rock-salt ZnO (Fm-3m), +0.75% biaxial strain in the (110) plane by r2SCAN meta-GGA → density 6.845 g/cm³, mean distance to the nearest neighbour 2.140 Å, shortest distance from O to its first shell of neighbours 2.140 Å, longest distance from O to its first shell of neighbours 2.155 Å, strain normal to the (110) plane -0.664 % [measured: unstrained ZnO (rock salt, Fm-3m): density = 6.91 g/cm³]
Si-III, +0.5% biaxial strain parallel to (111) by HSE06 hybrid DFT → volume 18.2 Å³ per atom [measured: unstrained Si (Ia-3): volume = 18.26 Å³/atom (diffraction)]
Ga₄PAs₂Sb (No. 82), -1% strain applied along the [110] axis by GFN1-xTB (tight binding) → energy relative to the unstrained cell 0.630 meV/atom, uniaxial stress, positive in tension -0.827 GPa
TaCsOI₃Br (No. 1) by DFT (PBEsol) → hole mass (harmonic mean over directions) 0.758 m_e